When LaCaBa2Sb2 (P-4m2, no. 115) is calculated with PBEsol, the volume per atom is 36.5 Å3/atom.
When β-CdAg2I4 (I-42m, no. 121) (+1.2% biaxial strain parallel to (100)) is calculated with HSE06, the wavenumber of the lowest-lying optical phonon at the Brillouin zone centre (negative if imaginary) is 29.04 1/cm.
When ScAgO2 (R-3m, no. 166) is calculated with AM05+U, the mean density of states in a window of roughly ±0.2 eV centred on EF is 0.921 states/eV per atom and the Fermi-surface average of vF is 1.825 10⁵ m/s.
Experiment gives unstrained CuAl (C2/m) a volume of 14.03 Å³/atom (diffraction). When CuAl (P6/mmm, no. 191) (uniaxial strain ε = -1.2% along [1-100]) is calculated with EAM (force field), the volume per atom is 14.8 Å3/atom.
We ran MS-PBEl on ScSi2 (P21/m, no. 11) and found that its computed energy gap is 0.00 eV.
We ran rVV10 on CGa4Cl6O (R3m, no. 160) (remark: without LO-TO splitting) and found that its ω_max(Γ) is 2115 1/cm.
When LaRh2B2O (I4/mmm) (+1.5% shear strain between [110] and [001]) is calculated with r2SCAN, the mean density of states in a window of roughly ±0.2 eV centred on EF is 0.336 states/eV per atom, the E_strain is 0.823 meV/atom and the shear stress τ is 1.383 GPa.
We ran HSE06 on LiAsN2 (I-42d) and found that its computed lowest direct band-gap energy E_dir is 5.158 eV, its GH is 74.57 GPa, its VRH Young's modulus is 184.2 GPa, its C11 is 200.4 GPa, its C12 is 35.70 GPa and its C13 is 103.0 GPa.
We ran PBEsol on HgSrBaSb2 (Cmc21, no. 36) (remark: without LO-TO splitting) and found that its ω_max(Γ) is 151 1/cm.
When InAuS2 (R-3m, no. 166) is calculated with WC, the formation enthalpy is -0.35 eV/atom.
When Ta2CrMn2Fe (C2/m) is calculated with PBEsol, the bulk modulus B0 is 251 GPa.
We ran PBEsol+U on ZnTe and found that its double refraction (ne − no) is 0.000.